{"compound": "tetragonal Ta5Si3", "method": "r²SCAN", "phonon-limited resistivity at room temperature along the most conductive direction (r2SCAN) [μΩ·cm]": 56.64, "r2SCAN electrical resistivity anisotropy ratio (max/min)": 1.54, "r2SCAN electron-phonon resistivity at 77 K in the Ziman approximation [μΩ·cm]": 11.71, "temperature coefficient of resistivity (TCR) due to electron-phonon scattering at room temperature, calculated with r2SCAN [% per K]": 0.366, "Drude relaxation time at room temperature (r2SCAN) [fs]": 10.7, "plasma energy ħω_p (r2SCAN) [eV]": 2.49}
{"compound": "CoIn3", "space_group": "P42/mnm", "method": "r²SCAN", "phonon-limited resistivity at room temperature along the most conductive direction (r2SCAN) [μΩ·cm]": 37.92, "r2SCAN electrical resistivity anisotropy ratio (max/min)": 1.22, "r2SCAN electron-phonon resistivity at 77 K in the Ziman approximation [μΩ·cm]": 8.37, "temperature coefficient of resistivity (TCR) due to electron-phonon scattering at room temperature, calculated with r2SCAN [% per K]": 0.349, "Drude relaxation time at room temperature (r2SCAN) [fs]": 22.3, "plasma energy ħω_p (r2SCAN) [eV]": 2.26}
{"compound": "YZr2N3", "space_group": "P-3m1", "method": "r²SCAN", "phonon-limited resistivity at room temperature along the most conductive direction (r2SCAN) [μΩ·cm]": 18.15, "r2SCAN electrical resistivity anisotropy ratio (max/min)": 1.18, "r2SCAN electron-phonon resistivity at 77 K in the Ziman approximation [μΩ·cm]": 1.54, "temperature coefficient of resistivity (TCR) due to electron-phonon scattering at room temperature, calculated with r2SCAN [% per K]": 0.440, "Drude relaxation time at room temperature (r2SCAN) [fs]": 6.7, "plasma energy ħω_p (r2SCAN) [eV]": 6.17}
{"compound": "C40 NbSi2", "space_group": "P6222", "method": "r²SCAN", "phonon-limited resistivity at room temperature along the most conductive direction (r2SCAN) [μΩ·cm]": 21.36, "r2SCAN electrical resistivity anisotropy ratio (max/min)": 1.86, "r2SCAN electron-phonon resistivity at 77 K in the Ziman approximation [μΩ·cm]": 2.49, "temperature coefficient of resistivity (TCR) due to electron-phonon scattering at room temperature, calculated with r2SCAN [% per K]": 0.411, "Drude relaxation time at room temperature (r2SCAN) [fs]": 13.2, "plasma energy ħω_p (r2SCAN) [eV]": 3.47, "lab value": "plasma energy 2.3 eV (Drude fit to optical constants)"}
{"compound": "CaCu5-type LaCu5", "space_group": "P6/mmm", "method": "r²SCAN", "phonon-limited resistivity at room temperature along the most conductive direction (r2SCAN) [μΩ·cm]": 14.48, "r2SCAN electrical resistivity anisotropy ratio (max/min)": 2.28, "r2SCAN electron-phonon resistivity at 77 K in the Ziman approximation [μΩ·cm]": 4.52, "temperature coefficient of resistivity (TCR) due to electron-phonon scattering at room temperature, calculated with r2SCAN [% per K]": 0.348, "Drude relaxation time at room temperature (r2SCAN) [fs]": 8.0, "plasma energy ħω_p (r2SCAN) [eV]": 5.14}
{"compound": "Rh7Sc", "space_group": "Fm-3m", "method": "r²SCAN", "phonon-limited resistivity at room temperature along the most conductive direction (r2SCAN) [μΩ·cm]": 8.98, "r2SCAN electrical resistivity anisotropy ratio (max/min)": 1.00, "r2SCAN electron-phonon resistivity at 77 K in the Ziman approximation [μΩ·cm]": 1.18, "temperature coefficient of resistivity (TCR) due to electron-phonon scattering at room temperature, calculated with r2SCAN [% per K]": 0.369, "Drude relaxation time at room temperature (r2SCAN) [fs]": 11.3, "plasma energy ħω_p (r2SCAN) [eV]": 6.95}
{"compound": "Au2SrGe2", "space_group": "I4/mmm", "method": "r²SCAN", "phonon-limited resistivity at room temperature along the most conductive direction (r2SCAN) [μΩ·cm]": 15.20, "r2SCAN electrical resistivity anisotropy ratio (max/min)": 1.99, "r2SCAN electron-phonon resistivity at 77 K in the Ziman approximation [μΩ·cm]": 4.97, "temperature coefficient of resistivity (TCR) due to electron-phonon scattering at room temperature, calculated with r2SCAN [% per K]": 0.343, "Drude relaxation time at room temperature (r2SCAN) [fs]": 6.4, "plasma energy ħω_p (r2SCAN) [eV]": 5.78}
{"compound": "Ti4CdN3", "space_group": "P63/mmc", "method": "r²SCAN", "phonon-limited resistivity at room temperature along the most conductive direction (r2SCAN) [μΩ·cm]": 40.78, "r2SCAN electrical resistivity anisotropy ratio (max/min)": 1.75, "r2SCAN electron-phonon resistivity at 77 K in the Ziman approximation [μΩ·cm]": 4.15, "temperature coefficient of resistivity (TCR) due to electron-phonon scattering at room temperature, calculated with r2SCAN [% per K]": 0.428, "Drude relaxation time at room temperature (r2SCAN) [fs]": 10.5, "plasma energy ħω_p (r2SCAN) [eV]": 3.12}